Simulation summary

In experiments on MnPS3 (C2/m), the ordered moment is 4.43 μB (for Mn, by neutron diffraction). According to rev-vdW-DF2, MnPS₃ (#12) (remark: not the ground state) has a highest spin moment of any atom of 4.228 Bohr magnetons. According to PBE+U, AgCrMn₃O₈ (#12) has a highest spin moment of any atom of 2.774 Bohr magnetons. According to DFT-PBE, Ni₂₁B₆Sn₂ (#225) has a highest spin moment of any atom of 0.170 Bohr magnetons. At the PBE+U level, Na4V7NiO16 (Pm) shows a highest spin moment of any atom of 1.880 Bohr magnetons. At the revPBE level, ordered MnSe₀.₅Te₀.₅ (#187) (+1% (11-20) biaxial strain) shows a highest spin moment of any atom of 4.082 Bohr magnetons. According to DFT-PBEsol, VO₂ (#136) (using the TaO₂ cell parameters) (remark: doubtful) has a highest spin moment of any atom of 1.088 Bohr magnetons. Measurements on CoF2 (P42/mnm) find an ordered moment of 2.57 μB (rutile, powder, for Co, neutron diffraction). According to DFT-PBEsol, rutile-type CoF₂ has a highest spin moment of any atom of 2.607 Bohr magnetons. As measured, Ni3TeO6 (R3) has an ordered moment of 2.03 μB (for Ni, neutron powder diffraction). According to DFT-PBEsol, Ni3TeO6 (R3) has a highest spin moment of any atom of 1.510 Bohr magnetons. According to DFT-r2SCAN, VTaO₄ (#36) has a highest spin moment of any atom of 1.516 Bohr magnetons. At the DFT-PBE level, LaNiAs (#194) shows a highest spin moment of any atom of 0.000 Bohr magnetons. At the PBE+U level, MnAs₃O₉ (#2) shows a highest spin moment of any atom of 3.870 Bohr magnetons. According to DFT-r2SCAN, tetragonal perovskite PbVO₃ (opposite spins on successive (001) layers) has a highest spin moment of any atom of 0.986 Bohr magnetons. In experiments on unstrained CoO (rock salt, Fm-3m), the ordered moment is 3.8 μB (for Co). According to DFT-r2SCAN, CoO (#160) (-3% (0001) biaxial strain) has a highest spin moment of any atom of 2.321 Bohr magnetons. According to DFT-r2SCAN, TlSnCrF₇ (#63) has a highest spin moment of any atom of 3.730 Bohr magnetons. At the PBE+U level, CaMn₃Sn₄O₁₂ (#204) shows a highest spin moment of any atom of 4.620 Bohr magnetons. At the DFT-PBEsol level, LaMnBiO (#129) (under 4 GPa) shows a highest spin moment of any atom of 3.460 Bohr magnetons. According to PBE+U, Mg₃Co₃MnO₈ (#166) has a highest spin moment of any atom of 3.130 Bohr magnetons. According to DFT-PBEsol, a 2D form of NiCl₂ (using the ZnCl₂ cell parameters) has a highest spin moment of any atom of 1.457 Bohr magnetons. Experimentally, MnTe2 (cubic, Pa-3) has an ordered moment of 5 μB (for Mn, 4.2 K). According to DFT-HSE06, 1T-MnTe₂ has a highest spin moment of any atom of 3.891 Bohr magnetons. According to DFT-PBE, VMn₅As₄ (#36) has a highest spin moment of any atom of 3.120 Bohr magnetons. According to PBE+U, K₄Na₂Co₂O₅ (#136) has a highest spin moment of any atom of 2.530 Bohr magnetons. Experimentally, unstrained GaFeO3 (Pc2_1n, Pna21) has an ordered moment of 3.9 μB (for Fe, Fe1 site). At the DFT-PBE level, GaFeO3 (R32) (+2.4% biaxial strain in the (11-20) plane, other dimensions held) (remark: not the ground state) shows a highest spin moment of any atom of 4.031 Bohr magnetons, a strain-induced change in total energy of 14.23 meV/atom and an average of the two in-plane principal stresses (tension taken as positive) of 8.967 GPa. According to DFT-r2SCAN, a 2D form of VSSe has a highest spin moment of any atom of 1.135 Bohr magnetons. According to DFT-PBE, Nb4CoP (P4/mcc) has a highest spin moment of any atom of 0.000 Bohr magnetons.